DFT results

Pd5AuC2 (C2), on the lattice of NiPd5C2 by DFT-PBEsol => theoretical energy gap 0.00 eV
C3H12GaN (R3m) by HSE06+D3 => theoretical energy gap 6.85 eV
orthorhombic Mg₄Sn₃ intermetallic (Immm, orthorhombic) by TASK => theoretical energy gap 0.00 eV
cubic NbAs₂ (niobium arsenide) (Pa-3, cubic) by DFT-r2SCAN => density of electronic states g(E) within roughly 0.4 eV on either side of the Fermi level 1.229 states/eV per atom, ΔE relative to C2/m 697.0 meV/atom
monoclinic Al₅Te₆ (aluminum telluride) (C2/m, monoclinic) by DFT-HSE06 => formation energy -0.37 eV/atom
SrLa2RuO6 (R-3) by DFT-HSE06 => total magnetic moment per atom 0.20 Bohr magnetons per atom
KFeO6Br (P312), at 5 GPa by B1WC => theoretical energy gap 2.34 eV
orthorhombic PdCuAuIn intermetallic (Pmmm, orthorhombic) by DFT-PBEsol => formation energy -0.28 eV/atom
monoclinic HfW₂N₃ (hafnium tungsten nitride) (P2₁/m, monoclinic) by DFT-PBEsol => formation energy -0.71 eV/atom
monoclinic ordered LiGaSe₁.₅Te₀.₅ (C2, monoclinic) by DFT-PBEsol => electron effective mass 0.23 m_e
stannite Cu2CdGeSe4 (I-42m) by DFT (LDA) (remark: doubtful: it includes the strain energy of another functional's geometry) => formation energy -0.28 eV/atom
Ga4Al4Sb5As3 (P3m1), -2.25% biaxial strain in the (11-20) plane by optPBE-vdW => volume 27.1 A^3/atom
triclinic C₁₆H₁₀HgN₄O₂ (P-1, triclinic) by HSE06+D3(BJ) => theoretical energy gap 2.75 eV
hexagonal Ru₂B₃ (ruthenium boride) (P6₃/mmc, hexagonal) by DFT-PBEsol => volume 9.2 A^3/atom; vs expt.: volume 9.36 Å³/atom (diffraction)
monoclinic Ag₇Zn₃ intermetallic (C2/m, monoclinic), -2% biaxial strain in the (001) plane by SOGGA11 => density of electronic states g(E) within roughly 0.2 eV on either side of the Fermi level 0.252 states/eV per atom
cubic RuCuPtAl intermetallic (F-43m, cubic) by DFT-PBEsol => volume 13.7 A^3/atom